Simulation summary

Compound  Space group  System  Theory  Remark  Result  observed
ordered Ga0.5Al0.5P0.5As0.5  R3m, no. 160  -  MACE-MPA-0 (machine-learned potential)  -  V/N 22.1 Å³/atom  -
SiGe7  Pmm2  -  GFN1-xTB (tight binding)  -  V/N 24.0 Å³/atom  -
Pb2OS  P-4m2, no. 115  -  DFT (LDA)  without LO-TO splitting  highest optical phonon frequency at Γ 244 cm^-1  -
ordered AlP0.75As0.25  R3m, no. 160  uniaxial strain ε = -1% along [1-100]  SevenNet-l3i5 (machine-learned potential)  -  V/N 21.3 Å³/atom  -
TiCuSb  P63/mmc, no. 194  -  DFT-PBEsol  -  formation energy per atom -0.22 eV per atom  -
In3PAs2  P3m1  P3m1 order with 17% unlike pairs  PET-OMat-S (machine-learned potential)  -  total-energy difference E − E(ordered P63mc) -0.342 meV atom⁻¹  -
SrPbBiTaO6  Amm2, no. 38  100% unlike-species pairs, Amm2 ordering  DFT-HSE06  -  calculated E_gap 2.18 eV  -
SnBiSbSe4  -  free-standing 2D crystal  HSE06@PBE  -  calculated E_gap 0.69 eV  -
4H-Ag  P63/mmc  -  EAM (force field)  -  C44 23.44 GPa  -
B20 MnSi  -  -  SevenNet-l3i5 (machine-learned potential)  -  V/N 11.5 Å³/atom  volume = 11.82 Å³/atom (diffraction)
KMg2Ga  F-43m, no. 216  -  rVV10  -  V/N 26.6 Å³/atom  -
AuAlAsBr  R3m  -  DFT-PBE  -  theoretical density 5.852 g/cm^3; mean distance to the closest neighbouring atom 2.426 Å; a 4.117 Å; c 21.97 Å; average Br-site bond length (first coordination sphere) 2.445 Å  -